Computed values

When CrVO4-type GaPO4 [Cmcm] is calculated with r2SCAN meta-GGA (remark: without LO-TO splitting), the highest optical phonon frequency at Γ is 1161 1/cm. When WCo2 [Cmcm, no. 63] is calculated with DFT (PBEsol) (remark: without LO-TO splitting), the highest optical phonon frequency at Γ is 270 1/cm. When InHCl [I4/mmm, no. 139] is calculated with DFT (PBEsol) (remark: without LO-TO splitting), the highest optical phonon frequency at Γ is 4104 1/cm. When ZrPtGe [P6_3mc, no. 186] is calculated with DFT (PBEsol) (remark: without LO-TO splitting), the highest optical phonon frequency at Γ is 231 1/cm. When PbSi3O8 [P2/m, no. 10] is calculated with r2SCAN meta-GGA (remark: without LO-TO splitting), the highest optical phonon frequency at Γ is 925 1/cm. We ran DFT (PBEsol) on C15 TaV2 (biaxial ε∥ = +0.8%, (111) plane) (remark: without LO-TO splitting) and found that its highest optical phonon frequency at Γ is 369 1/cm. Experimentally, CdCO3 (R-3c) at ambient pressure has a highest zone-centre phonon of 1393 cm⁻¹ (powder, Raman at ambient conditions). We ran DFT (PBEsol) on otavite (cadmium(II) carbonate) [R-3c, no. 167] (under an applied pressure of 4.5 GPa) (remark: without LO-TO splitting) and found that its highest optical phonon frequency at Γ is 1417 1/cm. We ran DFT (PBEsol) on SrPbSO6 [P312] (on the lattice of CaPbSO6) (remark: without LO-TO splitting) and found that its highest optical phonon frequency at Γ is 745 1/cm. We ran MACE-MPA-0+D3(BJ) (machine-learned potential) on ZnIn2SnN4 [I-4, no. 82] (at the lattice parameters of ZnGa2SnN4) (remark: without LO-TO splitting) and found that its highest optical phonon frequency at Γ is 715 1/cm. We ran SOGGA on RbMgAuTe2 [Cmme, no. 67] (remark: without LO-TO splitting) and found that its highest optical phonon frequency at Γ is 286 1/cm. When Ca2Y2AgAuTe6 [Amm2, no. 38] (+2% biaxial strain parallel to (001), zero out-of-plane strain) is calculated with r2SCAN meta-GGA (remark: without LO-TO splitting), the highest optical phonon frequency at Γ is 173 1/cm. We ran PET-OMat-S (machine-learned potential) on ScPd2Zn [P4/mmm] (remark: without LO-TO splitting) and found that its highest optical phonon frequency at Γ is 213 1/cm.